At the r2SCAN level, NpNi₂Si₂ in I4/mmm, no. 139 shows a density of states within about 0.4 eV of the Fermi energy of 0.996 states/eV per atom, a spin polarization P close to the Fermi level of -4.58 % and a highest spin magnetic moment among all atomic sites of 3.378 μB.
At the HSE12s level, AgAu₄Sn in F-43m, no. 216 shows a density of states within about 0.2 eV of the Fermi energy of 0.417 states/eV per atom.
At the PBEsol+DMFT level, MnFe₄Co₂Pd in I4/mmm, no. 139 shows a maximum PM-phase persistent d-shell moment of 3.188 μB and a largest instantaneous d-shell magnetic moment of 3.453 μB.
At the LAK level, Ca6SnSiO2 in P4/mmm (P4/mmm order with 67% unlike pairs) (remark: doubtful: it includes the strain energy of another functional's geometry) shows an E − E(Fm-3m ordering) of -3.524 meV per atom.
According to PBEsol, NiGe₂SeTe₂ in I4/mmm, no. 139 (remark: not the ground state; doubtful; without LO-TO splitting) has a highest-frequency Γ mode without LO–TO splitting of 238 cm⁻¹.
At the PBEsol level, Ti8Ru3Cu5 in P4mm shows a bulk elastic modulus of 162 GPa.
According to DD-r²SCANH, Ga₄B₃Sb₇ in R3, no. 146 has a computed minimum direct band gap of 1.442 eV.
At the SevenNet-l3i5+D3(BJ) (machine-learned potential) level, Sr₂LaNbO₆ in C2/m, no. 12 shows a bulk elastic modulus of 125 GPa.
According to PET-OMat-S (machine-learned potential), ZrNbCrC in P-6m2, no. 187 (remark: without LO-TO splitting) has a highest-frequency Γ mode without LO–TO splitting of 571 cm⁻¹.
At the BEEF-vdW level, UNiSn₂ in P4/nmm, no. 129 (remark: not the ground state) shows a density of states within about 0.2 eV of the Fermi energy of 1.194 states/eV per atom, a spin polarization P close to the Fermi level of 47.30 % and a highest spin magnetic moment among all atomic sites of 2.296 μB.
According to r2SCAN, Sr₅Pt₂Sn in I4/mcm, no. 140 has a volume of 32.7 Å^3/atom.
According to r²SCAN+rVV10, Pb₅SnS₅Te in P3m1, no. 156 (-0.5% biaxial strain parallel to (0001)) has a volume of 28.1 Å^3/atom.
At the r2SCAN level, MgCd₄O₅ in I4/m, no. 87 (ε_[100] = -1%, uniaxial) shows a strain energy per atom of 0.641 meV per atom and a uniaxial stress (+ tensile, − compressive) of -1.556 GPa.
At the HSE06 level, polar orthorhombic zirconia (+3% biaxial strain parallel to (010)) shows a maximum first-shell O–neighbour separation r_max of 2.460 Å and a lattice strain Δd/d_0 of the (010) planes of -1.716 %.
At the r2SCAN level, Ca2WInO6 in Fm-3m shows an enthalpy of formation of -2.43 eV/atom.
At the PBEsol level, PtPdHgIn in Pmmm, no. 47 (external pressure of 8 GPa) shows a volume of 16.4 Å^3/atom.
According to HSE06, Y₂SnC in P6₃/mmc, no. 194 (ε_[11-20] = -1.2%, uniaxial) has a computed energy gap of 0.00 eV.
At the HSE06 level, AgGaSe₂ (silver gallium selenide) in P4₂/m, no. 84 shows a computed energy gap of 3.46 eV. When AgGaSe2 (I-42d) is measured, the band gap is 1.83 eV (direct).
According to HSE06, Nb₆FeSb₂ in P-62m, no. 189 has an elastic stiffness c33 of 266.7 GPa, an elastic stiffness c44 of 68.23 GPa, a Poisson's ratio (Voigt–Reuss–Hill average) of 0.325, a longitudinal acoustic velocity (polycrystalline average) of 5.685 km s⁻¹, a S-wave velocity of the polycrystalline material of 2.894 km s⁻¹ and a Debye temperature from elastic wave velocities of 369.4 K.
At the TASK level, Pb2CdZnO2S2 in P3m1 (remark: doubtful) shows a harmonic mean of the directional hole effective masses of 0.750 m₀.
At the EAM (force field) level, Co₄Cu₃ in R-3m, no. 166 shows a lowest zone-centre optic mode frequency (negative when imaginary) of 49.99 cm⁻¹.
At the PBEsol level, ZrTi₃Pd₄In₂Sb₂ in C2, no. 5 shows a volume of 19.7 Å^3/atom.
At the MS2 level, kotulskite (PdTe) in P63/mmc shows a volume of 20.9 Å^3/atom. When it is measured, the volume is 21.17 Å³/atom (diffraction).
According to HSE06+D3(BJ), In₃GaSe₃S in R3m, no. 160 has a computed minimum direct band gap of 1.290 eV.
According to rMS-RPBEl, Ta₂Mn₃Al in P4/mmm, no. 123 has a density of states within about 0.2 eV of the Fermi energy of 0.665 states/eV per atom, a spin polarization P close to the Fermi level of -75.42 % and a highest spin magnetic moment among all atomic sites of 1.032 μB.
According to PBEsol, CrPd₃ in I4/mmm, no. 139 (-2.4% equibiaxial strain in (001), other strain components zero) has a density of states within about 0.2 eV of the Fermi energy of 1.171 states/eV per atom, a spin polarization P close to the Fermi level of 58.33 %, a highest spin magnetic moment among all atomic sites of 2.466 μB, a MAE (positive for easy axis) of -0.023 meV per atom, a magnetocrystalline anisotropy energy density (positive for an easy axis) of -0.269 MJ/m³ and a m_L (most magnetic element) of 0.025 μB.
At the HSE06 level, TiNbBi in P4/nmm, no. 129 shows a computed energy gap of 0.00 eV.
According to HSE06, Ag₃AsS₄ (silver thioarsenate) in I-42m, no. 121 has a computed energy gap of 1.56 eV.
According to SCC-DFTB+LJ (tight binding), C₁₆H₁₂O₂ in P2₁, no. 4 has a computed energy gap of 3.18 eV.
According to TM, BaSr4Y4 in I4/mmm (remark: doubtful: it includes the strain energy of another functional's geometry) has an enthalpy of formation of 0.27 eV/atom.
At the PBEsol level, Cd4BeS5 in I-4m2 shows a volumetric mass density of 4.597 g/cm³, a ⟨d_NN⟩ of 2.416 Å, a lattice parameter a of 3.927 Å, a unit-cell edge length c of 28.99 Å and a mean distance d_avg of the 4 nearest atoms from the Be site of 2.208 Å.
At the PBEsol level, BaAl₂Hf₂O₈ in P-3, no. 147 shows a harmonic mean of the directional hole effective masses of 4.609 m₀, a Voigt–Reuss–Hill shear modulus of 24.08 GPa, a Young's modulus (Voigt–Reuss–Hill average) of 65.08 GPa, an elastic stiffness c11 of 116.7 GPa and an elastic stiffness c12 of 59.48 GPa.